Computed values

We ran DFT-PBEsol on monoclinic Ni3Pt3GeSi5 (Pm, monoclinic) (+1.2% shear strain between [010] and [001]) (remark: doubtful) and found that its density of states N(E) averaged over approximately EF ± 0.4 eV is 0.266 states/eV per atom.

When orthorhombic TaLuO4 (Pnc2, orthorhombic) is calculated with DFT-PBEsol (remark: doubtful), the directional harmonic mean hole mass ⟨1/mh*⟩⁻¹ is 2.272 mₑ.

We ran revTPSS on tetragonal Mn2Sb (P4/nmm, tetragonal) (+4.5% shear strain between [001] and [110]) (remark: not the ground state) and found that its magnetic moment per atom is 1.8 μ_B/atom. Experiment gives unstrained Mn2Sb (tetragonal, P4/nmm) a saturation moment per atom of 0.627 μB.

We ran DFT-PBEsol on rhombohedral Cu7AgO4 (R-3m, rhombohedral) and found that its incompressibility is 115 GPa.

We ran DFT-PBEsol on chalcopyrite MgSiAs2 and found that its calculated electronic band gap is 1.1 eV. Experimentally, MgSiAs2 (I-42d) has a band gap of 1.83 eV.

When CoNi3Ge4 (Pm) (-3% uniaxial strain along [001]) is calculated with PET-OMat-S (machine-learned potential), the cell volume per atom is 13 Å³/atom.

When TiBiFe2O6 (R3) is calculated with DFT-PBE (remark: not the ground state), the cell volume per atom is 12 Å³/atom.

We ran DFT-PBEsol on cubic Au4NF (P-43m, cubic) (remark: doubtful) and found that its cell volume per atom is 19 Å³/atom.

When trigonal AsSbNP (P3m1, trigonal) is calculated with PBE+D3(BJ), the calculated electronic band gap is 0.0 eV.

When monoclinic ScCuCl4 (P2/m, monoclinic) (on the lattice of CuInCl4) is calculated with PBE+D3(BJ), the average nearest-neighbor distance is 2.495 Å and the average nearest-neighbor distance at the 6-coordinate Sc site is 2.511 Å.

When monoclinic TiSiN2O (Cc, monoclinic) (-1.2% biaxial strain in the (010) plane) is calculated with DFT-r2SCAN, the longest Ti–neighbour distance in the first coordination sphere is 1.925 Å and the strain perpendicular to the (010) plane is 1.268 %.

When Ge2Pb9C (P3m1) is calculated with PET-MAD-S 1.6 (machine-learned potential) (remark: without LO-TO splitting), the highest-frequency Γ mode without LO–TO splitting is 445 1/cm.

We ran GFN1-xTB (tight binding) on monoclinic AlGa3O6 (Cm, monoclinic) (+1.5% uniaxial strain along [001]) and found that its cell volume per atom is 11 Å³/atom.

When orthorhombic CuAuZn (Imma, orthorhombic) is calculated with PET-MAD-S 1.6 (machine-learned potential), the modulus of rigidity (Hill average) is 28.98 GPa, the VRH Young's modulus is 80.07 GPa, the Poisson's ratio from the Hill-averaged bulk and shear moduli is 0.382, the aggregate compressional wave velocity VP is 3.611 km/s, the polycrystalline transverse sound velocity is 1.579 km/s and the Debye temperature ΘD from the average sound velocity is 212.8 K.

When a nanosheet of GaInSe3 (+2% uniaxial strain in its plane, at right angles to a shortest lattice vector, other dimensions held) is calculated with DFT-PBE, the total energy per atom referenced to zero strain is 2.348 meV per atom and the σ2D (uniaxial, tensile positive) is 1.422 N/m.

When andalusite (Al2SiO5) is calculated with PW91, the effective mass of electrons is 0.91 mₑ.